Computed values

Cs2AuCuTe2 in No. 12 was studied in PBEsol, where its volume equals 42 Å³/atom.

Within r²SCAN, Rb2HfF4Br2 in C2/m is found to have a volume of 24 Å³/atom.

Al2Se3 in No. 44 was studied in r2SCAN+D4, where its volume equals 25 Å³/atom. Experiment gives Al2Se3 (Cc) a volume of 24.63 Å³/atom (diffraction).

Within LDA, LaLuK2F8 in No. 123 (1 + 1 superlattice) is found to have a volume of 15 Å³/atom.

Within PBEsol, PdCu4Au2 in No. 115 is found to have a volume of 14 Å³/atom.

Within r²SCAN, MoW in No. 129 (4 + 4 superlattice) is found to have a volume of 16 Å³/atom.

ZrNbC in No. 164 (2 + 2 superlattice) was studied in r²SCAN, where its volume equals 16 Å³/atom.

Hf2Al3 in No. 43 was studied in r²SCAN, where its volume equals 18 Å³/atom.

Zr8MnNi in No. 12 (1 + 1 superlattice) was studied in BEEF-vdW, where its volume equals 21 Å³/atom.

Within r2SCAN-L, SnAu in No. 191 (2 + 2 superlattice) is found to have a volume of 23 Å³/atom. Experiment gives SnAu (P63/mmc) a volume of 22.35 Å³/atom (diffraction).

Au4In4BiSb in No. 164 (1 + 1 superlattice) was studied in PBEsol, where its volume equals 24 Å³/atom.

Within r²SCAN, YIrAs in No. 109 is found to have a volume of 20 Å³/atom.

Sn2Pb2SSeTe2 in No. 160 (2 + 2 superlattice) was studied in PBEsol, where its volume equals 29 Å³/atom.

SnPbTe2 in No. 164 (1 + 1 superlattice) was studied in r²SCAN, where its volume equals 34 Å³/atom.

AgPtB in No. 164 (4 + 4 superlattice) was studied in PBEsol, where its volume equals 13 Å³/atom.

V5Cr in No. 65 was studied in PBEsol, where its volume equals 13 Å³/atom.

Ag4Pb2Se3S3 in No. 8 (1 + 1 superlattice) was studied in MACE-MPA-0 (machine-learned potential), where its volume equals 28 Å³/atom.

FeCoRuGe in No. 166 (2 + 2 superlattice) was studied in HISS, where its volume equals 13 Å³/atom.

MgHfZr in No. 11 (2 + 2 superlattice) was studied in r²SCAN, where its volume equals 23 Å³/atom.

IrGeP in No. 31 was studied in mBEEF, where its volume equals 15 Å³/atom.

Within MACE-MPA-0 (machine-learned potential), Fe4MnCoPt4Ni2 in No. 99 (2 + 2 superlattice) is found to have a volume of 13 Å³/atom.

Nb2RuPt3 in No. 166 was studied in PBEsol, where its volume equals 16 Å³/atom.

Within PET-OMAD-S (machine-learned potential), Cs2CAs2 in No. 12 is found to have a volume of 38 Å³/atom.

Within HSE06, La2AgAuIn6 in No. 99 (2 + 2 superlattice) is found to have a volume of 26 Å³/atom.

GeIBr in P3m1 (1 + 1 superlattice) was studied in rev-vdW-DF2, where its volume equals 33 Å³/atom.

chalcopyrite CuGaSe2 was studied in HSE06, where its volume equals 22 Å³/atom. Experimentally, it has a volume of 21.76 Å³/atom (293 K, diffraction).

Within PBEsol, MgCdTe2 in No. 123 (1 + 1 superlattice) is found to have a volume of 26 Å³/atom.

Within MEAM (force field), MnFe3 in No. 123 is found to have a volume of 12 Å³/atom.

Sc3Pt2 in No. 164 was studied in r2SCAN+SOC, where its volume equals 20 Å³/atom.

Within LDA, wurtzite GaN is found to have a volume of 11 Å³/atom. Experiment gives it a volume of 11.52 Å³/atom (diffraction).

Nb6TeS in No. 200 (1 + 1 superlattice) was studied in PET-OMAD-S (machine-learned potential), where its volume equals 17 Å³/atom.

Cd2MgSe2Te in No. 44 was studied in PBEsol, where its volume equals 30 Å³/atom.